[PBEsol] face-centered cubic K: calculated density = 0.915 g/cm3 [experiment: K (bcc, Im-3m): density 0.86 g/cm³]
[PBE] CsCl-type PdBe: bulk modulus B = 176 GPa
[LDA] hexagonal MoP, at p = 8 GPa: near-Fermi-level density of states (DOS, window half-width ≈ 0.2 eV) = 0.349 states/eV per atom, Fermi velocity averaged over the Fermi surface = 6.813 10⁵ m/s
[LDA] ZrCoP (space group No. 216): CBM effective mass = 2.50 m₀
[PBEsol] CrB-type CaSi: formation energy from the elements = -0.6 eV/atom [experiment: formation enthalpy -99.21 kJ/mol, or -0.5141 eV/atom (powder, 298 K, Knudsen effusion mass spectrometry and microbalance)]
[PBEsol] ordered Cs0.25K0.75F (space group No. 221) (remark: doubtful): hole effective mass (harmonic mean over directions) = 1.300 m₀
[LDA] TiSiO4 (space group No. 216): volume per atom = 20 Å³/atom
[PBEsol] half-Heusler HfPtGe (space group No. 216): volume per atom = 19 Å³/atom
[PBEsol] RuAl (space group R-3m): volume per atom = 13 Å³/atom [experiment: RuAl (Pm-3m): volume 13.39 Å³/atom (diffraction)]
[PBEsol] BN (space group F-43m), at 20 GPa: Voigt–Reuss–Hill shear modulus = 421.6 GPa, Hill-averaged Young's modulus = 967.8 GPa, stiffness matrix element C11 = 881.6 GPa, stiffness matrix element C12 = 246.0 GPa, stiffness matrix element C44 = 509.4 GPa [experiment: BN (F-43m) at ambient pressure: C11 820 GPa, C44 480 GPa; BN (cubic (c-BN), F-43m) at ambient pressure: C12 190 GPa; BN (cubic, F-43m) at ambient pressure: Young's modulus 850 GPa (polycrystal, bulk, 100 nm indent depth, nanoindentation); BN (zincblende, F-43m) at ambient pressure: shear modulus 410 GPa (ceramic, resonance ultrasound spectroscopy with micromechanics correction)]
[PET-OMat-S (machine-learned potential)] B1 LaSe, +1.5% biaxial strain parallel to (001), zero out-of-plane strain (remark: without LO-TO splitting): maximum zone-center phonon frequency (no LO-TO splitting) = 175 cm^-1
[r2SCAN] AgCuSb2 (space group P-3m1): basal-plane ρλ = 10.36 10⁻¹⁶ Ω m²
[PBEsol] L12 TiPd3 (space group No. 221), uniaxially strained by +1.6% along [001]: out-of-plane (c-axis) ρλ product = 31.73 10⁻¹⁶ Ω m², strain energy = 2.164 meV/atom, longitudinal stress in uniaxial tension (+) or compression (−) = 3.104 GPa
[PBEsol] B3N2P (space group No. 119), in the unit cell of B3N2As: mean distance to the closest neighbouring atom = 1.708 Å, avg. NN distance at the P site (4 neighbors) = 1.901 Å
[LDA] W: near-Fermi-level density of states (DOS, window half-width ≈ 0.4 eV) = 0.475 states/eV per atom, free-carrier plasma energy averaged over all directions = 8.142 eV, direction-averaged ρλ = 7.439 10⁻¹⁶ Ω m² [experiment: plasma energy 6.4 eV; W (Im-3m): product of resistivity and mean free path 10.1 10⁻¹⁶ Ω m² (film, by Fuchs' model, Fuchs-Sondheimer fit of resistivity against thickness)]
[LDA] K4ZnP2 (space group No. 166): volume per atom = 31 Å³/atom [experiment: volume 34.53 Å³/atom (diffraction)]